{"formula": "In2S3", "sg": "#9", "case": "uniaxial [010] strain of -4.5%, laterally clamped", "xc": "HSE", "⟨d_NN⟩ [Å]": 2.442, "distance from sulfur to the closest atom in its first coordination shell [Å]": 2.428, "longest S bond length in the first coordination shell [Å]": 2.743}
{"formula": "CuScBaS3", "sg": "#63", "xc": "r²SCANh", "calculated electronic band gap [eV]": 1.71, "measured": "band gap 2.06 eV (powder, diffuse reflection spectroscopy)"}
{"formula": "Dy2S2Te", "sg": "#139", "xc": "HSE", "net spin moment [Bohr magnetons per atom]": 2.00}
{"formula": "ordered TiSi0.5Ge0.5", "sg": "#12", "xc": "GGA-PBEsol", "volume per atom [Å3/atom]": 14.9}
{"formula": "HfTiVS6", "sg": "P3m1", "xc": "PBEsol+DMFT", "largest local d moment surviving at long times in the paramagnet [μ_B]": 0.790, "maximum instantaneous local moment of a d shell [μ_B]": 1.881, "m*/m_band": 1.701}
{"formula": "B4P2AsSb", "sg": "P3m1", "xc": "WC", "remark": "doubtful: it includes the strain energy of another functional's geometry", "ΔH_f [eV per atom]": -0.02}
{"formula": "GaBa2O3Br", "sg": "#129", "xc": "DD-RSH-CAM", "calculated minimum direct band gap [eV]": 4.568}
{"formula": "Co3Fe", "sg": "#123", "xc": "MEAM (force field)", "volume per atom [Å3/atom]": 11.4}
{"formula": "PdCoSi", "sg": "#194", "xc": "revTPSS", "remark": "doubtful: it includes the strain energy of another functional's geometry", "ΔH_f [eV per atom]": -0.48}
{"formula": "Ru5Mo2", "sg": "#166", "xc": "r²SCAN", "N(E) within ~0.2 eV of E_F [states/eV per atom]": 1.110}
{"formula": "InCo2Nb2", "sg": "#127", "xc": "GAM", "N(E) within ~0.2 eV of E_F [states/eV per atom]": 0.782}
{"formula": "In3Ru", "sg": "#136", "case": "(110)-plane biaxial strain: +1.5%, cell clamped out of plane", "xc": "HSE", "calculated electronic band gap [eV]": 0.58}
{"formula": "Ag3GeF7", "sg": "R3m", "xc": "GGA-PBEsol", "unit-cell parameter a [Å]": 7.081, "lattice parameter c [Å]": 9.824, "theoretical density [g/cc]": 6.180, "⟨d_NN⟩ [Å]": 2.053, "distance from silver to the closest atom in its first coordination shell [Å]": 2.436, "longest Ag bond length in the first coordination shell [Å]": 2.555}
{"formula": "IrLiSi2O6", "sg": "#146", "xc": "MACE-MPA-0 (machine-learned potential)", "bulk modulus B_0 [GPa]": 193}
{"formula": "GdSCl", "sg": "P4/nmm", "xc": "r²SCAN", "net spin moment [Bohr magnetons per atom]": 2.33}
{"formula": "Pd3RhFe4", "sg": "#123", "xc": "r²SCAN", "N(E) within ~0.2 eV of E_F [states/eV per atom]": 0.708, "spin polarization near the Fermi level [%]": -65.87, "largest local spin magnetic moment μ_spin [μ_B]": 3.361}